DFT results

compound, space group, theory, remark, ΔEf [eV atom⁻¹], expt.
Zn2SnGeO6, R3, MACE-MPA-0 (machine-learned potential), -, -1.7, -
TaN, P63/mmc, PBE, -, -0.9, TaN (hexagonal): formation enthalpy -251 kJ/mol (298 K)
TaNb, Cmmm, PBEsol, -, 0.0, -
C49-TiSi2, -, PET-MAD-S 1.6 (machine-learned potential), -, -0.6, "TiSi2 (Fddd): formation enthalpy -170 kJ/mol (give or take 0.029, by high-temperature calorimetry)"
α-Ge3N4, -, SevenNet-l3i5 (machine-learned potential), -, -0.1, "Ge3N4 (phase not stated): formation enthalpy -65.3 kJ/mol, or -0.0967 eV/atom (298 K)"
GaSe, P-6m2, r2SCAN+D3(BJ), doubtful: it includes the strain energy of another functional's geometry, -0.7, formation enthalpy -0.824 eV/atom (298 K)
TaSiC2, R3m, PBEsol, -, 0.1, -
In3GaSe2TeS, P31m, PBE+D3(BJ), -, -0.4, -
Cs5RbO2Br2, I4/mmm, MACE-MPA-0 (machine-learned potential), -, -1.4, -
AlGaB10N10As2, P1, r2SCAN+D3(BJ), -, -1.0, -
Cd8Te3SSe4, R3m, PBEsol, -, -0.5, -
TaMo3N4, P-6m2, PET-OMat-S (machine-learned potential), -, -0.7, -
RuCoSi2, P4/mmm, PET-OMat-S (machine-learned potential), -, -0.5, -
SrCaCrReO6, F-43m, PW91, doubtful: it includes the strain energy of another functional's geometry, -2.4, -
VMnB2, Amm2, PBEsol, -, -0.7, -
ThCr2Si2-type BaRu2As2, -, PBE, -, -0.7, -